Computed values

ordered Ge$_{0.25}$Si$_{0.75}$O$_{2}$ in P3m1
functional: DFT (PBE)
mean electron mass: 0.58 m_e

ordered YSc$_{0.5}$In$_{0.25}$Ga$_{0.25}$N$_{2}$ in Pm
functional: DFT (PBE)
hole mass (harmonic mean over directions): 0.584 m_e

fcc Ru
functional: rev-vdW-DF2
elastic constant C44: 248.1 GPa
Poisson's ratio (Hill average): 0.259
longitudinal speed of sound in a polycrystal: 6.828 km/s
transverse speed of sound in a polycrystal: 3.896 km/s
elastic Debye temperature: 540.5 K
measured: Ru (A3, P63/mmc): Debye temperature 580 K; Ru (P63/mmc): longitudinal speed of sound 6.75 km/s (single crystal); Ru (hcp, P63/mmc): Poisson's ratio 0.25, transverse speed of sound 3740 m/s

Sc$_{2}$CS in R3m
functional: DFT (PBE)
remark: without LO-TO splitting
top optical phonon: 650 cm-1

ZrTi3O8 in P2, at 10 GPa
functional: HSEsol
theoretical band gap: 4.50 eV

VNbS$_{4}$, nanosheet, under an in-plane biaxial strain of +4%
functional: DFT-LDA
work function: 6.36 eV

TaZrN$_{2}$ in P-6, at the lattice parameters of TaVN$_{2}$
functional: RPBE
density of states within about 0.4 eV of the Fermi level: 0.314 states/eV per atom

ordered Mg$_{0.2}$Hg$_{0.8}$S$_{0.8}$Se$_{0.2}$ in R3m
functional: DFT (PBEsol)
volume: 25.6 Å³/atom

ZrSSe, nanosheet, at the lattice parameters of SnSSe
functional: HSE06 hybrid DFT
theoretical band gap: 1.42 eV

AlAsO$_{4}$ in I-4
functional: DFT (PBEsol)
volume: 16.5 Å³/atom
measured: AlAsO4 (P3121): volume 13.66 Å³/atom (diffraction)

cubic perovskite BaTiO$_{3}$
functional: SCAN
remark: doubtful
hole mass (harmonic mean over directions): 1.193 m_e

6H-ZnS
functional: DFT (PBE)
volume: 20.1 Å³/atom
measured: ZnS (16-layer polytype, P63mc): volume 19.78 Å³/atom (diffraction)